Within PBE+D3(BJ), Ti2Se3Te (P3m1) (+1% biaxial strain in the (0001) plane) is found to have a lattice parameter a of 3.527 Å, a length of lattice vector c of 12.56 Å, a ρ of 5.647 g cm⁻³, an average nearest-neighbor distance of 2.600 Å, a minimum first-shell distance around Ti of 2.527 Å and a distance from titanium to the furthest atom in its first coordination sphere of 2.797 Å. Sn2Si6C5Ge3 (P3m1) was studied in PET-OMAD-S (machine-learned potential) (remark: doubtful: it includes the strain energy of another functional's geometry), where its E_form equals 0.26 eV/atom. Within PBEsol, Al6 C10 Hf3 Ta3 (#164) is found to have a DOS within ~0.4 eV of EF of 0.182 states/eV per atom. Within LDA, B3 Cd4 O10 Sb1 (#8) (-2% biaxial strain in the (010) plane) is found to have an orientationally averaged effective hole mass (harmonic average) of 2.666 mₑ. ordered Cd0.5Hg0.5S0.5Te0.5 (#156) (+1.6% biaxial strain in the (0001) plane, other dimensions held) was studied in PBE (remark: without LO-TO splitting), where its top zone-centre optical mode equals 233 cm⁻¹. Within r2SCAN+rVV10, ordered PbS0.5Se0.5 (#129) (remark: doubtful) is found to have a lowest optical-branch frequency at the BZ center (negative for an imaginary mode) of 13.46 cm⁻¹. ordered Ba0.5Ca0.5Hf0.5Zr0.5O3 (#82) (-1% biaxial strain in the (100) plane) was studied in PBE0@PBE, where its computed band gap Eg equals 6.40 eV. Within PET-OMAD-S (machine-learned potential), Cd1 N2 Si1 (#156) (on the lattice of ZnSiN2) is found to have a bulk modulus B0 of 280 GPa. bct Sn (#139) was studied in PET-OMat-S (machine-learned potential) (remark: doubtful: it relaxed to a cell whose proportions differ from the given one's by over 8%), where its volume equals 27.9 Å³/atom. In the lab, it shows a volume of 29.51 Å³/atom (diffraction). Within PET-OMat-S (machine-learned potential), Cd2 Li1 Ru1 (#225) (on the lattice of LiRuIn2) is found to have a G_VRH of 29.80 GPa, a Hill-averaged Young's modulus of 79.57 GPa, an elastic modulus C11 of 96.08 GPa, an elastic modulus C12 of 72.73 GPa, an elastic modulus C44 of 54.70 GPa and a Hill-averaged Poisson ratio of 0.335. Nb1 O12 Ti5 (#12) (-0.8% biaxial strain in the (001) plane) was studied in PET-MAD-S 1.6 (machine-learned potential), where its ΔE vs. the undeformed cell equals 1.727 meV per atom and its average in-plane stress (tensile positive) equals -3.235 GPa. Bi1 Ge1 Mg1 P1 (#160) was studied in PBE (remark: doubtful), where its DOS within ~0.2 eV of EF equals 0.367 states/eV per atom.